Calculated properties

MACE-MPA-0 (machine-learned potential) run on rhombohedral InBiS2 [No. 166], biaxially strained by +2.4% in the (0001) plane finished: V/N = 27 Å³ per atom
MACE-MPA-0 (machine-learned potential) run on rhombohedral Ru2PtAl4 [No. 166] finished: V/N = 15 Å³ per atom
HSE06 run on Rb2BaIrO4 [P-4m2] finished: V/N = 19 Å³ per atom
r2SCAN+SOC run on cubic UNi4Zn [No. 216], biaxially strained by +2.4% in the (001) plane finished: V/N = 13 Å³ per atom
r²SCAN run on B2Sb3N4P [I-4m2] finished: V/N = 14 Å³ per atom
PBEsol run on cubic TaCoGe [No. 215] finished: V/N = 16 Å³ per atom
PBEsol run on orthorhombic ZrNb [No. 25] finished: V/N = 20 Å³ per atom
LDA run on rhombohedral Ba2IrAu [No. 160] finished: V/N = 34 Å³ per atom
r2SCAN+D3(BJ) run on triclinic C4F4S3 [No. 2] finished: V/N = 16 Å³ per atom
HSE06 run on hexagonal Pd2Pb3 [No. 194] finished: V/N = 24 Å³ per atom
BEEF-vdW run on monoclinic Sc4N2Se3 [No. 12] finished: V/N = 20 Å³ per atom
WC run on monoclinic HgAlInS2Te2 [No. 5] finished: V/N = 28 Å³ per atom
PBEsol run on monoclinic Ir2NiCu5 [No. 12] finished: V/N = 12 Å³ per atom
PBEsol run on β-Co finished: V/N = 10 Å³ per atom [measured: volume 11.13 Å³/atom (291 K, diffraction)]
r²SCAN run on cubic ZnO2, under uniaxial strain of +1.5% in the [111] direction finished: V/N = 10 Å³ per atom
PBEsol run on monoclinic TlCu3Se2 [No. 12], biaxially strained by +3% in the (001) plane finished: V/N = 19 Å³ per atom
r²SCAN run on AlAu3O6 [C2/m], -1% uniaxial strain along [010] (remark: doubtful: two programs disagree under PBEsol) finished: V/N = 12 Å³ per atom
r2SCAN+D3(BJ)-ATM run on trigonal Sc3TiSn2N2 [No. 156], biaxially strained by +0.8% in the (0001) plane finished: V/N = 16 Å³ per atom
r2SCAN+SOC run on tetragonal Sr2Pd3ZnGe4 [No. 115], under uniaxial strain of -0.5% in the [001] direction finished: V/N = 20 Å³ per atom
PBEsol run on V5Mo3 [P4/mmm], +2.4% uniaxial strain along [001] finished: V/N = 14 Å³ per atom
HSE06 run on Pd2Te [P63/mmc] finished: V/N = 19 Å³ per atom
PBEsol run on rhombohedral Sc5AlGaN7 [No. 160], biaxially strained by -1.5% in the (0001) plane finished: V/N = 10 Å³ per atom
vdW-DF2 run on hexagonal La4PdCuZn2 [No. 187] finished: V/N = 30 Å³ per atom
r²SCAN run on tetragonal Ba3CaAg4Se2Te2F4 [No. 107], biaxially strained by +0.8% in the (001) plane finished: V/N = 23 Å³ per atom
PET-MAD-S 1.6 (machine-learned potential) run on hexagonal BaSb [No. 187] finished: V/N = 43 Å³ per atom
rVV10 run on monoclinic ZrMoSe4 [No. 8] finished: V/N = 23 Å³ per atom
LDA run on cubic Pb3CdS4 [No. 215] finished: V/N = 31 Å³ per atom
PBEsol run on tetragonal Fe2WCSn [No. 123], biaxially strained by -1% in the (001) plane finished: V/N = 12 Å³ per atom
SevenNet-l3i5 (machine-learned potential) run on SrCuF4 [I41/a] finished: V/N = 15 Å³ per atom [measured: SrCuF4 (I4/mcm): volume 14.16 Å³/atom (diffraction)]
PBEsol run on Pb2SeS3 [Cmmm] finished: V/N = 24 Å³ per atom
r²SCAN run on AgC5N6H3 [P21/c], +2.4% uniaxial strain along [001] finished: V/N = 11 Å³ per atom [measured: unstrained AgC5N6H3 (P21/c): volume 10.72 Å³/atom (273 K, diffraction)]
PET-OMAD-S (machine-learned potential) run on BaCuSeF [P4/nmm] finished: V/N = 20 Å³ per atom